In experiments on AlGaO3 (alloy, R-3c), the band gap is 6.45 eV (film, XPS energy-loss onset). When AlGaO₃ (Cm, #8) (+0.75% biaxial strain parallel to (001)) is calculated with PBE+D4, the calculated lowest direct band-gap energy E_dir is 3.188 eV.
Experimentally, Cu (Fm-3m) has a volume of 11.81 Å³/atom (diffraction). We ran WC on Cu (Fm-3m) and found that its atomic volume is 11.5 A^3/atom.
In the lab, unstrained PdSb (P63/mmc) shows a volume of 20.10 Å³/atom (diffraction). When NiAs-type palladium antimonide (+1.5% biaxial strain parallel to (10-10)) is calculated with revTPSS, the atomic volume is 20.3 A^3/atom.
When InGa3P3As (Amm2) is calculated with DFT-PBE, the atomic volume is 22.9 A^3/atom.